First-principles data

Calculations on TiScBr<sub>6</sub> (R-3) with PBEsol yield a lowest q = 0 optical phonon frequency ν<sub>opt</sub> (minus sign if imaginary) of 61.60 cm-1.
With PBEsol, we obtain for PaRu<sub>2</sub>In (Fm-3m) (under biaxial strain of +0.8% in the (001) plane) (remark: without LO-TO splitting) a highest Γ-point phonon frequency of 166 cm-1.
Calculations on CaO<sub>6</sub>I<sub>2</sub> (C2/c) with r2SCAN+rVV10 yield a m<sub>e</sub>* of 0.80 m₀.
With r2SCAN, we obtain for Pd2CuSn (Fm-3m) a volume of 15.4 Å³ per atom.
Calculations on Li<sub>3</sub>CrO<sub>8</sub> (I-42m) with vdW-DF2 yield a volume of 10.3 Å³ per atom.
With r2SCAN, we obtain for Zr<sub>2</sub>Ir<sub>2</sub>Al<sub>3</sub>Ga (Cm) (under biaxial strain of +3% in the (010) plane) a volume of 17.4 Å³ per atom.
With PBEsol+DMFT, we obtain for Ni<sub>2</sub>V<sub>2</sub>O<sub>7</sub> (C2/c) (with the lattice vectors of Zn<sub>2</sub>V<sub>2</sub>O<sub>7</sub>) a computed E<sub>gap</sub> of 2.87 eV.
Calculations on MgGeF6 (P-31c) with AM05 yield a computed minimum direct energy gap of 5.951 eV.
With MACE-MPA-0 (machine-learned potential), we obtain for TiW (Cmmm) a volume of 16.1 Å³ per atom.
With rSCAN, we obtain for Hf<sub>4</sub>NiGaN<sub>2</sub> (P-6m2) (with the lattice vectors of Hf<sub>4</sub>ZnGaN<sub>2</sub>) a D(E) averaged from about 0.2 eV below to about 0.2 eV above E<sub>F</sub> of 0.578 states/eV per atom.
Calculations on CoNi2 (C2/m) with PBEsol yield a ΔH<sub>f</sub> of -0.01 eV atom⁻¹.
With r2SCAN, we obtain for ZrNi<sub>2</sub>Si<sub>5</sub> (I4/mmm) a computed E<sub>gap</sub> of 0.00 eV.
Calculations on NbTi<sub>2</sub>SnS<sub>8</sub> (P3m1) with rVV10 yield a ΔH<sub>f</sub> of -1.10 eV atom⁻¹.
With r2SCAN, we obtain for FeCu3C6N6 (P-31m) (-1.5% biaxial strain in the (11-20) plane) a volume of 16.2 Å³ per atom.
With HSE06, we obtain for Ag<sub>2</sub>HfTeO<sub>6</sub> (Fm-3m) a ΔH<sub>f</sub> of -1.53 eV atom⁻¹.
Calculations on CsGeBiI<sub>6</sub> (P312) with HSE06 yield a m<sub>e</sub>* of 0.61 m₀.
Calculations on Ba<sub>2</sub>FePtO<sub>6</sub> (Fm-3m) with SevenNet-0 (machine-learned potential) yield a bulk modulus K of 146 GPa.
With PBEsol, we obtain for Ta<sub>3</sub>TiMn<sub>8</sub>In<sub>4</sub> (Pm-3m) a D(E) averaged from about 0.4 eV below to about 0.4 eV above E<sub>F</sub> of 0.858 states/eV per atom, a spin polarisation in the vicinity of the Fermi level of -67.30 % and a highest spin magnetic moment among all atomic sites of 1.323 Bohr magnetons.
With GW (G₀W₀@r2SCAN), we obtain for InBN2 (P3m1) (on the lattice of GaBN2) a computed minimum direct energy gap of 2.760 eV.
Calculations on Cu<sub>2</sub>SnTe<sub>3</sub> (Cc) (uniaxial ε_[001] = -3%, ε<sub>⊥</sub> = 0) with PBEsol yield a D(E) averaged from about 0.4 eV below to about 0.4 eV above E<sub>F</sub> of 0.243 states/eV per atom, an E(ε) − E(0) of 7.198 meV per atom and a uniaxial stress σ (positive in tension) of -2.704 GPa.
With PBEsol, we obtain for Mn<sub>2</sub>Cu<sub>9</sub>Sb (P4/mmm) a net magnetic moment μ of 0.69 μ_B/atom.
With HSE06, we obtain for V<sub>5</sub>W<sub>2</sub> (R-3m) a volume of 13.8 Å³ per atom.
Calculations on SrAg<sub>2</sub>GeS<sub>2</sub>Se<sub>2</sub> (P1) (under biaxial strain of -1% in the (010) plane) with B3LYP yield a computed E<sub>gap</sub> of 1.54 eV.
Calculations on LiHfIrSn (F-43m) with PET-OMat-S (machine-learned potential) yield a ΔH<sub>f</sub> of -0.75 eV atom⁻¹.
Calculations on TlSr<sub>2</sub>BiO<sub>5</sub> (Immm) with LAK yield a volume of 17.7 Å³ per atom.
Calculations on Pb<sub>4</sub>Sn<sub>3</sub>Se<sub>2</sub>Te<sub>5</sub> (R3m) (under biaxial strain of -0.75% in the (0001) plane) with r2SCAN yield a lattice parameter a of 4.463 Å, a unit-cell parameter c of 78.19 Å, a mass density of 7.316 g/cm³, an average distance from each atom to its closest neighbor of 3.104 Å, a minimum distance from Sn to its nearest neighbors of 2.971 Å and a distance from Sn to its farthest first-shell neighbor of 3.264 Å.
Calculations on CH<sub>6</sub>BF<sub>4</sub>N<sub>3</sub> (R3m) with GLLB-SC (remark: doubtful) yield a hole conductivity effective mass (directional harmonic mean) of 5.403 m₀.
With HSE06, we obtain for CsMnBr3 (P63/mmc) (+2% biaxial strain in the (0001) plane, other dimensions held) (remark: not the ground state) a hole conductivity effective mass (directional harmonic mean) of 1.075 m₀ and a highest spin magnetic moment among all atomic sites of 4.623 Bohr magnetons. In the lab, unstrained CsMnBr3 (P63/mmc) shows an ordered moment of 3.3 μB (for Mn, neutron diffraction).
With SevenNet-l3i5 (machine-learned potential), we obtain for CrFe<sub>5</sub>Pt (R3m) a bulk modulus K of 244 GPa.
With AM05, we obtain for TaTi<sub>5</sub>C<sub>4</sub> (P3m1) (remark: doubtful: it includes the strain energy of another functional's geometry) a ΔH<sub>f</sub> of -0.66 eV atom⁻¹.
With PBEsol, we obtain for Ni2SiGe (Fm-3m) (at 12 GPa) (remark: without LO-TO splitting) a highest Γ-point phonon frequency of 266 cm-1.
Calculations on MnPt<sub>9</sub>Au<sub>2</sub> (P4/mmm) (under biaxial strain of +1.5% in the (100) plane) with PBEsol yield a net magnetic moment μ of 0.38 μ_B/atom.